Computed values

[PBE+D3(BJ)] NbBiBr8 (C2/m): shortest distance from Bi to its first shell of neighbours = 2.760 Å, longest distance from Bi to its first shell of neighbours = 2.910 Å
[PBE] Zr3GeO8 (I-42m), (001)-plane biaxial strain: +0.8%: strain normal to the (001) plane = -0.529 %
[PBE] rhombohedral perovskite NbKO3, [11-20] axis strained uniaxially by -0.5% (remark: without LO-TO splitting): highest zone-center phonon = 591 cm⁻¹; vs observed: unstrained NbKO3 (R3m): highest zone-centre phonon 600 cm⁻¹ (A1(TO) frequency)
[PET-OMat-S (machine-learned potential)] Ti2SiN (R-3m), +0.75% biaxial strain in the (11-20) plane: volume = 12.7 Å³ per atom
[PBEsol] Bi2PtIn2 (C2/c) (remark: doubtful: it includes the strain energy of another functional's geometry): formation energy = -0.15 eV per atom
[PBEsol] HfTi3O8 (C2/m), +4.5% biaxial strain in the (100) plane: longest distance from Ti to its first shell of neighbours = 2.028 Å, strain normal to the (100) plane = -5.402 %
[PBEsol] Ti2SrBaO6 (Fm-3m), (001)-plane biaxial strain: +0.75%: volume = 12.3 Å³ per atom
[LDA] TlO4Cl (F-43m), (001)-plane biaxial strain: +1.5%: energy relative to the unstrained cell = 1.192 meV/atom, mean in-plane stress, positive in tension = 0.745 GPa
[PBE] Nb4Ta2C3 (C2/m), C2/m ordering, 50% unlike pairs (remark: doubtful: it includes the strain energy of another functional's geometry): formation energy = -0.57 eV per atom
[HSE06@PBE] Zn4Cd2PbSnTe8 (Pm), (010)-plane biaxial strain: -2.4%: calculated smallest direct gap = 1.689 eV
[PBEsol] Sc4Te (P-42_1c): formation energy = -0.42 eV per atom
[PBEsol] breithauptite (NiSb) (P63/mmc), -1% uniaxial strain along [0001]: density of states within about 0.2 eV of the Fermi level = 0.518 states/eV per atom, mean Fermi velocity = 6.005 10⁵ m/s, energy relative to the unstrained cell = 0.850 meV/atom, uniaxial stress, positive in tension = -1.420 GPa